Calculations on Cu2CdGeTe4 (I-4, tetragonal) with B1WC yield a computed band gap of 0.54 eV.
With HSE06 hybrid DFT, we obtain for Fr9Bi2Sb (Immm, orthorhombic) ((010)-plane biaxial strain: -1.5%) a computed band gap of 0.17 eV.
With HSE06+D3(BJ), we obtain for SnTeS4 (P-1, triclinic) ((100)-plane biaxial strain: -0.5%) a computed band gap of 1.47 eV.
With HSE06 hybrid DFT, we obtain for La4GeZrO10 (Amm2, orthorhombic) a computed band gap of 4.58 eV.
Calculations on MgCu2O3 (Cmmm, orthorhombic) with HISS yield a computed band gap of 0.00 eV. In experiments on MgCu2O3 (Pmmn), the band gap is 1.0 eV.
Calculations on FePtNiCu (I-4m2) with DFT (PBEsol) yield a computed band gap of 0.00 eV.
Calculations on W5TiN6 (P3m1, trigonal) with HISS+SOC yield a computed band gap of 0.00 eV.
Calculations on PuGe2 (P6/mmm, hexagonal) with HISS (remark: not the ground state) yield a computed band gap of 0.00 eV.
With GW (G0W0 from r2SCAN), we obtain for Rb4RuO4 (C2/m, monoclinic) a computed band gap of 2.29 eV.
With B3LYP, we obtain for C6H8O2 (C2/c, monoclinic) (pressure: 8 GPa) a computed band gap of 3.36 eV.
With HSE06+D3, we obtain for C2H5N3S3 (Cc) a computed band gap of 2.53 eV.
Calculations on C14H4S12 (P-1, triclinic) (+2.4% biaxial strain parallel to (010), zero out-of-plane strain) with N12-SX yield a computed band gap of 2.15 eV.
Calculations on C2H4FNS (P-1, triclinic) with PBE0 yield a computed band gap of 4.60 eV.
With DFT-LDA, we obtain for Zr2Au4Zn3 (C2/m, monoclinic) a computed band gap of 0.00 eV.
With WC, we obtain for Mo2ZnO4 (Fd-3m) (+0.75% uniaxial strain along [110]) a computed band gap of 0.00 eV.
Calculations on AsN9 (R-3, rhombohedral) (at the lattice parameters of SbN9) with HSE06+D3 yield a computed band gap of 4.43 eV.